Computed values

DFT-PBEsol run on CuPt-ordered InAs0.5Sb0.5(11-20) surface, 8.9 Å thick film finished: mean nearest-neighbour (NN) spacing = 2.675 Å, separation of the film's two opposite outermost atomic planes = 7.666 Å, shortest interatomic contact = 2.623 Å
WC run on ordered Ga0.75Al0.25N(11-20) surface in P3m1, 4.8 Å thick film finished: calculated smallest valence-to-conduction band gap at the same k-point = 1.363 eV; vs experiment: Ga0.75Al0.25N (alloy, P63mc): band gap = 3.95 eV (film, 106 nm, 300 K, spectroscopic ellipsometry)
PBE+D3(BJ) run on cubic AlSb(110) surface, 13.2 Å thick film finished: calculated smallest valence-to-conduction band gap at the same k-point = 1.292 eV; vs experiment: bulk AlSb (F-43m): smallest direct gap = 2.22 eV (300 K, optical)
DFT-PBEsol run on cubic BaZrO3 in Pm-3m, V substituting for Zr, 1 in 8 finished: total spin magnetic moment of the cell = 0.999 μ_B
DFT-r2SCAN run on B1 Co1 Ni1(010) surface in Ima2, 4.9 Å thick film (remark: doubtful) finished: vacuum work function = 4.16 eV
Stillinger-Weber (force field) run on Mo1 Se3 Te3 W2, freestanding sheet finished: highest zone-center phonon frequency of the computed cell = 361.1 1/cm
rev-vdW-DF2 run on Rh2 Ti1 W1 in P4/mmm (remark: doubtful: it includes the strain energy of another functional's geometry) finished: ΔEf = -0.40 eV per atom
PET-OMat-S+D3(BJ) (machine-learned potential) run on Al1 Cs1 H4 in Pnma, germanium on the aluminum site, 1 out of 4 finished: substitution energy = 1.49 eV
MACE-MPA-0 (machine-learned potential) run on GeHfSiO6 in P2 finished: atomic volume = 18.3 Å^3/atom
DFT-PBE run on Al1 Ga1 O3(11-20) surface in R3c, 4.9 Å thick film finished: electron affinity = 4.81 eV
DFT-PBEsol run on Ba2 La1 O6 Ta1 in R-3, hafnium on the tantalum site, 1 out of 4 finished: calculated widest DOS gap near the Fermi level EF = 3.625 eV, calculated E_LUMO − E_HOMO = 0.000 eV
DFT-PBEsol run on N7 Ti4 Zr3 in C2/m, neutral zirconium on the titanium site (site 1 of 2), 42-atom host supercell finished: average outward breathing displacement of the defect's nearest neighbours = 0.058 Å, max. displacement of host atoms = 0.066 Å
DFT-PBE run on ordered Hg0.125Zn0.875Se0.5S0.5 in Pm finished: ρ_calc = 5.049 g cm⁻³, mean nearest-neighbour (NN) spacing = 2.407 Å, a = 6.927 Å, unit-cell edge length b = 3.992 Å, unit cell dimension c = 13.11 Å, conventional unit-cell parameter β = 90.15 °
DFT-PBEsol run on wurtzite CdTe(11-20) surface in P63mc, 4.6 Å thick film finished: electron affinity = 3.27 eV; vs experiment: CdTe (zinc blende, F-43m): electron affinity = 4.3 eV
rev-vdW-DF2 run on NbSSe in R3m finished: density of states N(E) averaged over approximately EF ± 0.2 eV = 0.929 states/eV per atom, ⟨vF⟩ = 2.184 10⁵ m/s
HSE03 run on CdI2-type PtO2, freestanding sheet, 1 layer thick finished: electron affinity = 5.05 eV
DFT-r2SCAN run on La9 Pd2 Pt4 in P1 finished: density of states N(E) averaged over approximately EF ± 0.4 eV = 0.936 states/eV per atom, mixing enthalpy with respect to R-3 La3Pt2 and R-3 La3Pd2 = -2.277 meV/atom
PET-OMAD-S (machine-learned potential) run on ordered WGe0.8Si1.2 in P1, antimony on the germanium site (site 4 of 4), 1 out of 8 finished: substitution energy = 1.53 eV
HSEsol run on cubic Sc2O3 in Ia-3, neutral Sc vacancy (site 1 of 2), 40-atom cell finished: calculated widest DOS gap near the Fermi level EF = 4.364 eV, calculated E_LUMO − E_HOMO = 0.434 eV, total spin magnetic moment of the cell = 3 μ_B, max. atomic spin moment ms = 0.675 μ_B; vs experiment: undoped Sc2O3 (cubic, Ia-3): band gap = 6.0 eV
DFT-r2SCAN run on ullmannite (NiSbS), neutral sulfur on the antimony site, 24-atom host supercell finished: density of states N(E) averaged over approximately EF ± 0.4 eV = 0.492 states/eV per atom
DFT-PBEsol run on NaLiAsPN4 in I-4, neutral P-on-Li antisite, 32-atom cell, from the pure elements finished: ΔEf = 5.13 eV
RPBE run on MgLiP in P-62m, (10-10) surface, 11.3 Å film finished: VBM depth below vacuum = 3.68 eV
PBE+D3(BJ) run on ordered InSe0.75S0.25 in P3m1, arsenic on the sulfur site, 1 out of 4 finished: a = 4.024 Å, unit cell dimension c = 16.52 Å, average nearest-neighbor distance at the 3-coordinate dopant site = 2.610 Å, relative variation of the volume per atom = 0.312 %
rVV10 run on Re2 Ta1 Ti1 in Fm-3m, neutral titanium on the tantalum site, vs. pure elements, 32 atoms/cell (remark: doubtful: it includes the strain energy of another functional's geometry) finished: ΔEf = -0.01 eV
DFT-PBE run on CuAl2-type Zr2Fe finished: density of states N(E) averaged over approximately EF ± 0.4 eV = 1.061 states/eV per atom
PET-OMat-S+D3(BJ) (machine-learned potential) run on ordered MoSSe0.5Te0.5 in P3m1, neutral selenium on the tellurium site, vs. pure elements, 24 atoms/cell finished: ΔEf = -0.87 eV
WC run on Th3P4-type Hf3N4, silicon on the nitrogen site, 1 out of 16 (remark: doubtful) finished: total spin magnetic moment of the cell = 0.481 μ_B, max. atomic spin moment ms = 0.075 μ_B
DFT (LDA) run on B20-type MnGe(001) surface, 7.0 Å thick film finished: density of states N(E) averaged over approximately EF ± 0.2 eV = 0.805 states/eV per atom, DOS spin polarization near EF = -11.89 %, max. atomic spin moment ms = 2.745 μ_B
PET-MAD-S 1.6 (machine-learned potential) run on Ga2 In1 Sb3 in P3m1 finished: atomic volume = 30.9 Å^3/atom
DFT-PBE run on tetragonal HfO2(100) surface, 3.6 Å thick film finished: electron affinity = 2.11 eV; vs experiment: HfO2 (phase not stated): electron affinity = 2.5 eV
DFT-PBEsol run on Ag1 O1 P1 Th1(100) surface in P4/nmm, 9.9 Å thick film finished: vacuum work function = 3.39 eV
DFT-PBEsol run on Al1 C1 Ta1 Zr1 in P-6m2, hafnium on the zirconium site, doped with 25% hafnium finished: density of states N(E) averaged over approximately EF ± 0.4 eV = 0.336 states/eV per atom